First-principles data

delta2-MoN, at 2.5 gigapascals by optB86b-vdW => volume 9.9 Å³/atom; vs measured: MoN (P63mc) at ambient pressure: volume 10.01 Å³/atom (diffraction)
C5 Hf1 Ta4 in Immm, uniaxial [001] strain of +1% by r2SCAN => volume 11.4 Å³/atom
Ba4EuGa5Pb in Amm2 by PBE+U => volume 30.9 Å³/atom
Pb3 S4 Zn1 in R$\bar{3}$m by PET-OMat-S (machine-learned potential) => volume 24.2 Å³/atom
Cl2 Cu1 N2 Rh2 in R3m, +0.75% (11$\bar{2}$0) biaxial strain by PBEsol => volume 13.8 Å³/atom
Zn2InN in Cmcm by PBE => volume 17.0 Å³/atom
Pt1 S4 Zr1 in C2/m, -0.75% (100) biaxial strain by optB88-vdW => volume 20.8 Å³/atom
Ge1 Hf1 O8 Si2 in Pm, +1.5% (010) biaxial strain by PET-OMAD-S (machine-learned potential) => volume 9.5 Å³/atom